DFT results

Task: estimate the MACE-MPA-0+D3(BJ) (machine-learned potential) result for GaAl$_2$As$_3$ [Imm2].
Answer: compression modulus 84 GPa

Task: estimate the DFT-PBE result for the (110) surface of zinc-blende ZnS [F-43m] (3.9 Å film).
Answer: VBM depth below vacuum 6.1 eV
When it is measured, the ionisation energy is 7.5 eV ((110) face, photoemission).

Task: estimate the PET-OMat-S (machine-learned potential) result for a (010)-oriented Ni$_2$GeSi surface [P2$_1$/m] (3.4 Å slab).
Answer: E$_{surf}$ 1.3 J m⁻²

Q: What does DFT (LDA) give for a sheet of Mn2VSbTe5 [P3m1] (2 layers) (remark: doubtful)?
A: The work function φ is 5.1 eV.

Task: estimate the DFT (LDA) result for a (100)-oriented beta-Sn-type InSb surface (8.7 Å slab).
Answer: work function φ 4.6 eV
In experiments on InSb (F-43m), the work function is 4.62 eV.

Task: estimate the DFT-PBE result for Mg$_3$ZnCdO$_5$ [P2/m].
Answer: ΔE$_{mix}$ vs. R-3m Mg$_3$Zn$_2$O$_5$ and R-3m Mg$_3$Cd$_2$O$_5$ 22.99 meV atom⁻¹

Q: What does DFT-PBE give for a neutral Co vacancy (site 1 of 2) in Co3NiSi8 [I4/mmm] (24-atom cell)?
A: The density of states N(E) averaged over approximately E$_F$ ± 0.4 eV is 0.278 states/eV per atom.

Task: estimate the DFT-PBEsol result for a (001)-oriented NiFe surface [C2/m] (4.3 Å slab).
Answer: computed energy band gap 0.0 eV

Task: estimate the DFT-PBEsol result for N-site O (O$_\text{N}$) (site 1 of 8) in Ta$_3$Nb$_5$N$_8$ [P3m1] (dopant: O, 4.17%).
Answer: unit-cell parameter a 2.930 Å, unit cell dimension c 22.93 Å, doped-site bond distance d$_{avg}$, averaged over the 6 nearest neighbours 2.238 Å and ΔV/V (per-atom volumes) 0.070 %

Q: What does DFT-PBE give for Cu-site Mg (Mg$_\text{Cu}$) in AgCuS [Pnma] (1 of 8 replaced)?
A: The substitutional energy is -0.8 eV.

Task: estimate the DFT-PBE result for Mg4CdO5 [R-3m].
Answer: volume per atom 10 Å³ per atom

Q: What does PET-OMAD-S (machine-learned potential) give for Cl-site Se (Se$_\text{Cl}$) in Cd$_2$PCl [R3m] (+2.4% biaxial strain in the (0001) plane (indexed on the ordered cell), 1 in 7)?
A: The substitutional energy is 0.2 eV.

Q: What does DFT (r2SCAN) give for the (10-10) surface of K2TiF6 [P-3m1] (14.8 Å film)?
A: The CBM depth below vacuum is 2.4 eV.

Task: estimate the DFT-PBE result for a (110)-oriented PbSnS$_2$ surface [Pmc2$_1$] (14.8 Å slab).
Answer: avg. NN distance r$_{NN}$ 2.661 Å, z$_{max}$ − z$_{min}$ of the slab's atomic positions 13.93 Å and shortest nearest-neighbor distance 2.557 Å

Q: What does PET-OMat-S+D3(BJ) (machine-learned potential) give for zinc blende HgSe?
A: The volume per atom is 30 Å³ per atom.
In the lab, it shows a volume of 28.15 Å³/atom (diffraction).

Task: estimate the HSE06@PBE result for the (11-20) surface of Ca2Zn2S3Se [P3m1] (8.3 Å film).
Answer: computed energy band gap 3.3 eV

Q: What does non-SCC DFTB (tight binding) give for a (110) slab of stishovite (SiO$_2$) [P4$_2$/mnm] (12.0 Å slab)?
A: The E$_{surf}$ is 0.7 J m⁻².
In the lab, SiO2 (phase not stated) shows a mean surface energy of 0.307 J/m² (silica).

Task: estimate the DFT-PBE result for a (110)-oriented CsCl-type RhAl surface (4.2 Å slab).
Answer: avg. NN distance r$_{NN}$ 2.566 Å, z$_{max}$ − z$_{min}$ of the slab's atomic positions 2.117 Å and shortest nearest-neighbor distance 2.566 Å

Q: What does DFT-PBE give for the neutral Zn vacancy (V$_\text{Zn}$) in Au$_2$ZnSiO$_4$ [P-3m1] (32 atoms per supercell)?
A: The mean outward NN displacement Δr around the defect is -0.006 Å and the largest atomic shift in the host crystal is 0.114 Å.

Task: estimate the WC result for Ta-site Zr (Zr$_\text{Ta}$) in TaNbW$_2$ [P2/m] (dopant: Zr, 12.5%).
Answer: density of states N(E) averaged over approximately E$_F$ ± 0.4 eV 0.694 states/eV per atom

Q: What does DFT (LDA) give for the (110) surface of beta-ZrSi [Cmcm] (13.9 Å film)?
A: The computed energy band gap is 0.0 eV.
Experiment gives bulk ZrSi (B27, Pnma) a band gap of 0 eV (metallic, no gap).

Task: estimate the DFT (r2SCAN) result for a (100)-oriented ScB$_2$N$_3$ surface [C2/m] (10.9 Å slab) (remark: doubtful: it includes the strain energy of another functional's geometry).
Answer: E$_{surf}$ 0.4 J m⁻²

Q: What does PET-MAD-S 1.6 (machine-learned potential) give for InBP2 [R3m]?
A: The C44 is 49.13 GPa, the ν$_H$ is 0.264, the Vickers hardness (empirical model) is 7.476 GPa, the aggregate compressional wave velocity V$_P$ is 5.998 km/s, the polycrystalline transverse sound velocity is 3.398 km/s and the Θ$_D$ (elastic) is 428.0 K.

Task: estimate the DFT (r2SCAN) result for a (110)-oriented V$_2$MnFe surface [P4/mmm] (6.0 Å slab) (remark: doubtful).
Answer: work function φ 4.5 eV